| Compound | Space group | System | Method | Remark | Result | expt. |
|---|---|---|---|---|---|---|
| V5Si3 | I4/mcm | - | DFT-r2SCAN | - | density 5.48 g/cm³; energy above competing phases -74 meV/atom; cohesive energy 5.29 eV/atom; states at Fermi level 0.58 per eV per atom | density 5.32 g/cm³ (tetragonal, calculated from X-ray cell) |
| Co3Ni | Fm-3m | double counting: fixed, kelvin: 600 | PBEsol+DMFT at 600 K with a fixed double counting, paramagnetic | - | paramagnet's gap by DMFT 0.0 eV; mass enhancement by DMFT 3.7; electronic heat capacity coefficient γ by DMFT, per formula unit 184.0 mJ/(mol K²); paramagnet's largest lasting local moment along one axis by DMFT 1.2 μB; largest instantaneous local moment along one axis by DMFT 1.74 μB | - |
| Cr2TaWO8 | Cmmm | - | DFT-r2SCAN | - | magnetic moment 0.00 μB per atom | - |
| Ba3(CN2)2Te | P-3m1 | - | DFT-HSE06 | - | calculated least direct gap 2.39 eV | - |
| MgHfO3 | R3c | - | DFT-HSE06 | - | calculated least direct gap 6.94 eV; density 7.33 g/cm³; energy above competing phases 29 meV/atom | - |
| MgV2O6 | C2/c | - | DFT-PBEsol | - | magnetic moment 0.00 μB per atom | - |
| GeS2 | P-3m1 | - | DFT-PBE | - | volume 23.9 Å³ per atom | GeS2 (I-42d): volume 22.88 Å³/atom (diffraction) |
| Rb2CuVS4 | C2 | - | r²SCAN+rVV10 | - | formation energy -1.16 eV per atom | - |
| K3LiSiO4 | C2 | - | DFT-PBE | - | magnetic moment 0.00 μB per atom | - |
| Li2Fe2(SO4)2F3 | P1 | - | r²SCAN+U | - | formation energy -2.03 eV per atom | - |
| Ac2NiMnO6 | P-3m1 | - | r²SCAN+U fit to orders, Monte Carlo | - | Curie temperature by the fit to orders 234 K | - |
| KSnI3 | Pnma | - | the study of doping limits (r²SCAN, against HSE06's band edges) | - | p-type doping limit above the valence-band top -0.59 eV; n-type doping limit below the conduction-band bottom 1.04 eV | - |
| RbLaEuF6 | P3 | - | r²SCAN+U, with Eu²⁺ and U = 5 eV | - | position of the lowest empty 4f level by r2SCAN+U 15.5 eV; position of the highest filled 4f level by r2SCAN+U 4.4 eV | - |
| CoI6 | I4_1/a | - | r²SCAN+U | - | calculated least direct gap 1.99 eV | - |
| Ba2CoO3I | P4/nmm | - | r²SCAN+U+rVV10 | - | calculated band gap 1.15 eV | - |
| TlNbO4 | P2/c | - | an optimally tuned hybrid with spin-orbit coupling | - | calculated band gap 3.72 eV | - |
| Cr3O5 | C2/c | - | PBE+U | - | density 4.79 g/cm³; states at Fermi level 0.13 per eV per atom | - |
| RbTbCdTe3 | Cmcm | - | DFT-r2SCAN | 4f moments left out | magnetic moment 0.00 μB per atom | - |
| CaMn7O12 | Im-3 | double counting: following, kelvin: 600 | PBEsol+DMFT at 600 K, paramagnetic | - | paramagnet's gap by DMFT 0.0 eV; paramagnet's largest lasting local moment along one axis by DMFT 4.0 μB; largest instantaneous local moment along one axis by DMFT 4.03 μB | - |
| Ca2NF | I4_1/amd | - | DFT-r2SCAN | - | density 3.07 g/cm³; energy above competing phases -71 meV/atom; cohesive energy 4.72 eV/atom | - |
| Sc3TlB | Pm-3m | - | DFT-r2SCAN | - | density 5.69 g/cm³; energy above competing phases 70 meV/atom; cohesive energy 4.51 eV/atom; states at Fermi level 0.78 per eV per atom | - |
| LiEuSb | Pnma | - | r²SCAN+rVV10 | - | bulk modulus 39 GPa | - |
| Ba3AlS4Cl | I4/mcm | - | DFT-PBE | - | density 4.07 g/cm³; energy above competing phases 14 meV/atom; cohesive energy 4.53 eV/atom | - |
| Cs2VO2(AsO4) | Pmc2_1 | - | DFT-r2SCAN | - | formation energy -2.11 eV per atom | - |
| Ba3Mn2O8 | R-3m | element: Mn | PBEsol+U+V (U and V by linear response) | - | largest moment of an atom by PBEsol+U+V 1.49 μB | - |
| Al3B2P5O20 | C2 | - | DFT-r2SCAN | - | calculated band gap 6.94 eV | - |
| Cs4SnCl6 | R-3c | - | r²SCAN+rVV10 | - | magnetic moment 0.00 μB per atom | - |
| Cs2RbLaF6 | P2_1/c | - | DFT-PBE | - | calculated least direct gap 6.14 eV | - |
| rocksalt RhH | - | - | DFT-PBE | - | volume 8.3 Å³ per atom | - |
| Mn2Fe2O5 | Cmcm | - | r²SCAN+U | - | largest atomic moment 4.15 μB; magnetisation 0.00 T; lead of parallel spins over the best other order -163 meV per magnetic atom | - |
| TaI2Cl2 | Immm | - | r²SCAN+rVV10 | - | formation energy -1.11 eV per atom | - |
| WMnGa4 | P6_422 | - | DFT-r2SCAN | - | volume 15.1 Å³ per atom | - |